DFT results

## alpha-LiFeO2-type InLiO₂, at 10 GPa
PBEsol results
minimum optical phonon frequency ω_min at the Γ point (imaginary modes negative): 145.5 1/cm
average high-frequency dielectric constant: 4.363
static refractive index n(0) averaged over directions: 2.089
birefringence Δn (ne − no): -0.038

## Mg₄I₅Br₃, 2D sheet, +3% biaxial strain in its plane
PBEsol results
ionization energy: 6.67 eV

## SbB₃N₄ in #44, on the lattice of AlB3N4
PBE+D3(BJ) results
avg. NN distance rNN: 1.487 Å
mean bond length between the Sb site and its 3 nearest neighbours: 1.820 Å

## Fe2Co3Ni3 in P-4m2, -2.4% biaxial strain in the (001) plane, other dimensions held
PBEsol results
avg. NN distance rNN: 2.419 Å
distance from cobalt to the closest atom in its first coordination shell: 2.419 Å
maximum first-shell bond length around cobalt: 2.433 Å

## zinc-blende MgO
r2SCAN results
V/N: 11.9 Å^3/atom
experiment: MgO (Fm-3m): volume 9.34 Å³/atom (296 K, diffraction)

## CoSb2 in Pnnm
r2SCAN results
electronic DOS in a window of about ±0.2 eV centered on the Fermi energy: 0.270 states/eV per atom

## Mo₂SSe₃ in #156, +2% biaxial strain in the (0001) plane, other dimensions held
r2SCAN+D3(BJ) results
avg. NN distance rNN: 2.502 Å
distance from sulfur to the closest atom in its first coordination shell: 2.434 Å
maximum first-shell bond length around sulfur: 2.434 Å

## titanium tungsten oxide (TiWO₅) in #107, at 6 GPa
MACE-MPA-0 (machine-learned potential) results
V/N: 17.1 Å^3/atom

## tantalum niobium oxide (TaNbO₅) in #10, -2.4% biaxial strain in the (001) plane
r2SCAN results
maximum first-shell bond length around oxygen: 1.918 Å
perpendicular strain ε⊥ along the (001) normal: 1.356 %

## LaOBiS₂ in #129, +0.75% uniaxial strain along [110]
PET-MAD-S 1.6+D3(BJ) (machine-learned potential) results
minimum optical phonon frequency ω_min at the Γ point (imaginary modes negative): -27.47 1/cm

## tin silicide (SnSi₇) in #38
GW (G₀W₀@PBEsol) results
calculated lowest direct bandgap: 0.752 eV

## yttrium aluminum oxide (YAlO₃) in #167
SevenNet-0 (machine-learned potential) results
energy per atom referenced to the I4/mcm structure: -16.25 meV atom⁻¹

## potassium tantalum niobium oxide (K₂TaNbO₆) in #160, -2.25% biaxial strain in the (0001) plane, other dimensions held
rev-vdW-DF2 results
electron effective mass m*: 0.39 mₑ

## Zr₂GeSiS₂ in #115
PBEsol results
formation energy per atom: -1.31 eV/atom

## In2YAlN4 in Cm
LDA results
electron effective mass m*: 0.14 mₑ

## VSSe, 2D sheet, -0.5% biaxial strain in its plane
PBE+U results
remark: doubtful
ionization energy: 6.31 eV

## Zr5AsPTe4 in R3m, -1% biaxial strain in the (0001) plane
PBE+D3(BJ) results
V/N: 22.7 Å^3/atom

## hafnium titanium oxide (HfTiO₄) in #11, on the lattice of HfZrO4
PBEsol results
avg. NN distance rNN: 1.956 Å
mean bond length between the Ti site and its 4 nearest neighbours: 1.951 Å

## zirconium phosphide (ZrP) in #194, on the lattice of ZrAs
LDA results
electronic DOS in a window of about ±0.2 eV centered on the Fermi energy: 0.311 states/eV per atom

## cesium lead tin chloride (Cs₂PbSnCl₆) in #123
PBE results
remark: without LO-TO splitting
ω_max(Γ): 226 1/cm

## tantalum telluride (TaTe₄) in #124
PBE results
modulus of rigidity (Hill average): 20.33 GPa
E_VRH: 50.67 GPa
C11: 72.28 GPa
C12: 16.60 GPa
C13: 8.18 GPa
C33: 89.16 GPa

## L10 GaMn, at 6 GPa
r2SCAN results
V/N: 12.9 Å^3/atom

## FeCr2Se4 in C2/m, +3% biaxial strain in the (010) plane
MACE-MPA-0 (machine-learned potential) results
strain-induced change in total energy: 8.152 meV atom⁻¹
average in-plane stress (tensile positive): 2.267 GPa

## Li₂Na₂TeSe₃ in #156, at 1 GPa
PBEsol results
V/N: 22.5 Å^3/atom

## copper magnesium hafnium sulfide (Cu₂MgHfS₄) in #164
PBEsol results
formation energy per atom: -0.77 eV/atom

## spinel Co₃O₄, +3% biaxial strain in the (001) plane
PBE results
remark: doubtful
volumetric mass density: 6.123 g/cc
avg. NN distance rNN: 1.897 Å
distance from oxygen to the closest atom in its first coordination shell: 1.887 Å
maximum first-shell bond length around oxygen: 1.952 Å
perpendicular strain ε⊥ along the (001) normal: -5.007 %
experiment: unstrained Co3O4 (spinel, Fd-3m): density 6.07 g/cm³

## BiSnSbTe₄, 2D sheet, +3% uniaxial strain in its plane, at right angles to a shortest lattice vector
PBE results
directionally averaged hole effective mass (harmonic mean): 0.382 mₑ
strain-induced change in total energy: 4.627 meV atom⁻¹
uniaxial stress (tension positive): 2.053 N/m

## BaSrZr2O6 in Amm2
r2SCAN results
remark: doubtful: it includes the strain energy of another functional's geometry
energy per atom referenced to the Fm3̄m structure: -3.26 meV atom⁻¹

## Nb₂Mo₃Co₃ intermetallic in #38
PET-OMat-S (machine-learned potential) results
remark: without LO-TO splitting
ω_max(Γ): 268 1/cm

## γ-CuBr in #216
optB86b-vdW results
V/N: 22.7 Å^3/atom
experiment: volume 23.03 Å³/atom (diffraction)

## aluminum indium gallium sulfide (AlInGa₂S₆) in #146, -1.2% biaxial strain in the (0001) plane
PBEsol results
electron effective mass m*: 0.12 mₑ

## rubidium potassium manganese fluoride (RbKMnF₄) in #107
HSE06 results
calculated bandgap energy: 4.07 eV